Simulation summary

rhombohedral BaTiO₃, +2% biaxial strain in the (10-10) plane
functional: PET-OMat-S (machine-learned potential)
cell volume per atom: 13.9 Å³/atom
experimental value: unstrained BaTiO3 (R3m): volume 12.85 Å³/atom (diffraction)

orthorhombic BaCaBeSb₂ (space group Cmc2₁, orthorhombic), -1.6% biaxial strain in the (100) plane
functional: HISS
cell volume per atom: 29.3 Å³/atom

monoclinic ordered CuGaSe₁.₅S₀.₅ (space group C2, monoclinic), at 2 GPa
functional: PBEsol
cell volume per atom: 20.1 Å³/atom

tetragonal RuIrGeSi (space group P4mm, tetragonal)
functional: PET-OMat-S (machine-learned potential)
cell volume per atom: 13.8 Å³/atom

rhombohedral ordered Sr₀.₅Ca₁.₅Mg₃Ga (space group R3m, rhombohedral)
functional: r2SCAN+SOC
cell volume per atom: 26.4 Å³/atom

half-Heusler TiIrSb, -2.4% uniaxial strain along [110]
functional: PET-OMAD-S+D3(BJ) (machine-learned potential)
cell volume per atom: 18.3 Å³/atom

fluorite TiO₂ (space group Fm-3m, cubic)
functional: PBEsol
cell volume per atom: 9.1 Å³/atom
experimental value: TiO2 (P42/mnm): volume 10.38 Å³/atom (diffraction)

tetragonal Zr₈Co₃Ni (space group P422, tetragonal)
functional: PET-OMat-S (machine-learned potential)
cell volume per atom: 18.5 Å³/atom

orthorhombic Sr₃PbSe₄ (space group Pmmm, orthorhombic)
functional: PBEsol
cell volume per atom: 29.5 Å³/atom

orthorhombic ZrPtZnIn (space group Imm2, orthorhombic)
functional: PET-OMAD-S (machine-learned potential)
cell volume per atom: 17.5 Å³/atom

tetragonal MgPt₂In (space group I4/mmm, tetragonal), -3% biaxial strain in the (001) plane
functional: HSE06
cell volume per atom: 16.0 Å³/atom

CsCl-type CoGa
functional: LAK
cell volume per atom: 12.0 Å³/atom
experimental value: volume 11.98 Å³/atom (diffraction)

tetragonal Zr₄Ta₄ZnAu₃ (space group I4mm, tetragonal)
functional: r2SCAN+D3(BJ)-ATM
cell volume per atom: 18.8 Å³/atom

orthorhombic PbZn₃Se₂Te₂ (space group Amm2, orthorhombic)
functional: PBEsol
cell volume per atom: 27.4 Å³/atom

Cu7Si (space group Fm-3m)
functional: HSE06
cell volume per atom: 11.9 Å³/atom

stannite CuZn₂InS₄ (space group I-42m, tetragonal), +2.4% uniaxial strain along [110]
functional: PBEsol+D3(BJ)
cell volume per atom: 19.7 Å³/atom

monoclinic Ag₂BiSbSe₄ (space group P2/m, monoclinic)
functional: r²SCAN
cell volume per atom: 24.4 Å³/atom

tetragonal Ni₅SiAs (space group P4/mmm, tetragonal)
functional: PBEsol
cell volume per atom: 11.5 Å³/atom

TiNbVW (space group F-43m)
functional: optB88-vdW
cell volume per atom: 16.0 Å³/atom

KLi2Sb (space group Amm2)
functional: HSE06
cell volume per atom: 29.6 Å³/atom

In3Ga4P6As (space group R3m), -1.5% biaxial strain in the (0001) plane
functional: r2SCAN+D3(BJ)
cell volume per atom: 22.1 Å³/atom

monoclinic CaMg₅N₄ (space group C2, monoclinic)
functional: PBEsol
cell volume per atom: 12.9 Å³/atom

Zr2CAs (space group P63/mmc)
functional: rev-vdW-DF2
cell volume per atom: 16.4 Å³/atom

VMoNbC3 (space group Imm2)
functional: PBEsol
cell volume per atom: 10.0 Å³/atom